rev-vdW-DF2 run on S2Y3 (#166) finished: ΔH_f = -1.79 eV per atom
r2SCAN meta-GGA run on AsGa2In2Sb3 (#5) finished: ΔH_f = -0.27 eV per atom
DFT (PBEsol) run on Cu4Pd (#87), uniaxial strain ∥ [001]: +1.5% finished: lowest optical phonon frequency at Γ (imaginary shown as negative) = 149.2 1/cm
r2SCAN meta-GGA run on wurtzite GaAs (P63mc) finished: frequency of the highest optical mode at Γ in the computed cell = 266.9 1/cm
PET-MAD-S 1.6 (machine-learned potential) run on Br4InKTl2 (#10) finished: shear modulus (VRH average) = 6.03 GPa, Young's modulus E in the Hill approximation = 16.25 GPa, Poisson's ratio from the Hill-averaged bulk and shear moduli = 0.348, isotropic aggregate V_P = 2.276 km/s, v_t (polycrystal) = 1.100 km/s, Θ_D (elastic) = 110.7 K
DFT (PBEsol) run on Al2CsRbS4 (#5), uniaxially strained by -3% along [010], zero transverse strain (remark: without LO-TO splitting) finished: highest phonon wavenumber at q = 0 (without LO–TO splitting) = 521 1/cm
vdW-DF2 run on AlBTa (#63), lattice parameters set to MoAlB values finished: density of states within about 0.2 eV of the Fermi energy = 0.343 states/eV per atom
SCAN run on CsLaTe2 (R3m) finished: electron band mass = 0.65 m0
r2SCAN meta-GGA run on BrF2IRb2 (#63) finished: average volume per atom = 28.5 Å³/atom
MACE-MPA-0 (machine-learned potential) run on CrCuTe4 (#10), biaxial ε_∥ = +1.5%, (100) plane finished: lowest optical phonon frequency at Γ (imaginary shown as negative) = 46.58 1/cm
PET-MAD-S 1.6 (machine-learned potential) run on Mo2N4Ru2TiV3 (#5) finished: v_t (polycrystal) = 3.634 km/s, Θ_D (elastic) = 541.0 K
HISS run on In3Ti (#139) (remark: without LO-TO splitting) finished: highest phonon wavenumber at q = 0 (without LO–TO splitting) = 209 1/cm
DFT (PBEsol) run on CaMgSe2 (#166) (remark: without LO-TO splitting) finished: highest phonon wavenumber at q = 0 (without LO–TO splitting) = 285 1/cm
HLE17 run on As2BrLaO4 (#123) (remark: doubtful) finished: m_h* (harmonic average over directions) = 1.121 m0
OFR2 run on D022 Al3Ta, [100], [001] shear strain component = +2.25% finished: density of states within about 0.2 eV of the Fermi energy = 0.160 states/eV per atom, avg. Fermi velocity v_F = 3.225 10⁵ m/s, strain energy per atom = 2.765 meV per atom, shearing stress (τ) = 2.561 GPa
DFT (PBEsol) run on Mo5Ta3 (#115) finished: room-temperature resistivity = 5.5 μΩ-cm
HSE06 hybrid DFT run on Ga5PSb4 (#82) finished: calculated E_gap = 1.07 eV
PET-OMat-S (machine-learned potential) run on Al2As2InSb (#8) finished: average volume per atom = 27.5 Å³/atom
PET-OMAD-S (machine-learned potential) run on Cd8Cu3Pt (#221) finished: shear modulus (VRH average) = 15.18 GPa, Young's modulus E in the Hill approximation = 42.69 GPa, frequency of the highest optical mode at Γ in the computed cell = 177.2 1/cm, enthalpy of mixing ΔH_mix from the Fm-3m end members PtCd2 and CuCd2 = 5.155 meV per atom, Poisson's ratio from the Hill-averaged bulk and shear moduli = 0.406, isotropic aggregate V_P = 3.278 km/s
HSE06 hybrid DFT run on SiO2 (Ibam) finished: average volume per atom = 13.6 Å³/atom [measured: SiO2 (P3221): volume 12.57 Å³/atom (diffraction)]
DFT (PBEsol) run on CGe6Si (#156), ε_biax = +1.5% in the (0001) plane, all other strains zero (remark: without LO-TO splitting) finished: highest phonon wavenumber at q = 0 (without LO–TO splitting) = 622 1/cm
r2SCAN meta-GGA run on LaInF6 (Fm-3m) finished: calculated E_g (direct) = 6.981 eV
HSE12+SOC run on η-AuSn4 (#68), uniaxial strain ∥ [001]: -0.8% finished: calculated E_gap = 0.00 eV
B3PW91 run on Cd4Mg2S3Se3 (#156), at 3 GPa finished: calculated E_gap = 2.51 eV